First-principles data

## NaTaTe2 (P63/mmc)
r2SCAN+rVV10 results
density: 7.68 g/cm³
energy above the lowest-energy combination of other phases: 46 meV/atom
atomization energy per atom: 4.25 eV/atom

## NaAu(IO3)4 (C2)
hybrid DFT (HSE06) results
calculated band-gap energy: 3.75 eV
observed: NaAu(IO3)4 (P1): band gap 2.6 eV

## NaHgCl₃(001) surface (Pnma)
r2SCAN+rVV10 results
semi-local DFT ionization potential (IP): 7.13 eV
CBM depth below vacuum (semi-local functional): 3.96 eV

## Si(001) with 2 Si removed and 2 B, 1 P and 2 H atoms added (configuration 791971)
Our DFT code (PBEsol) results
energy referenced to the starting point: -2.66 eV

## Na₂PdF₄ (P2₁/c)
hybrid DFT (HSE06) results
calculated minimum direct energy gap: 3.54 eV

## BaYI₅ (P2₁/m), point defect Te_I
the study of a defect (r2SCAN+rVV10, against HSE06's band edges) results
defect formation energy at mid-gap under the most favorable growth conditions: 0.72 eV

## β-ZrNI, gap: HSE06
the Bethe-Salpeter equation (on r2SCAN's bands) results
BSE binding energy of the lowest singlet exciton: 0.281 eV
energy of the first bright exciton relative to the lowest singlet exciton: 202 meV
first bright exciton's total oscillator strength: 0.79 per nm³
oscillator strength of the first bright exciton along its strongest polarization direction: 1.2 per nm³

## CuNF (P-3m1)
r2SCAN+D4 results
E_form: -0.77 eV/atom

## Cu₂ZrGeS₄ (Pm)
DFT (r2SCAN) results
energy above the lowest-energy combination of other phases: 52 meV/atom

## LiBaCuGe (P21/m), (10-1) surface
DFT (PBE) results
WF: 2.48 eV

## Cd₂ZnCl₆ (P3̄1m)
r2SCAN+D4 results
smallest separation ΔE_min to the next band for near-edge hole states: 0.00 eV
minimum eigenvalue of the hole effective-mass tensor: 1.46 m_e
m_h* along the heaviest direction: 5.25 m_e
VB1–VB2 splitting at the VBM: 0.27 eV

## zinc-blende SiC
r2SCAN+rVV10 results
calculated minimum direct energy gap: 5.03 eV
observed: smallest direct gap 6.0 eV (cubic, 300 K)

## Ge with 43% Si, doped with 10^19.85 cm⁻³ Ga, grown at 900 °C
VASP (PBEsol with hybrid band edges) results
log₁₀ of the valence-band hole concentration in cm⁻³: 19.85
acceptor transition level relative to the VBM: 0.0232 eV
log10 of the compensating charge density in cm⁻³: 13.92
dopant supersaturation: -0.249 eV

## spinel CaY₂S₄
hybrid DFT (HSE06) results
calculated band-gap energy: 3.53 eV

## Cs₂Li₅Pt₁₀ (Amm2)
DFT (PBE) results
V/N: 19.8 Å3/atom

## AlIn3Sb4 at +1% strain
DFT (PBEsol) results
energy relative to the constituent binaries: 4.7 meV/atom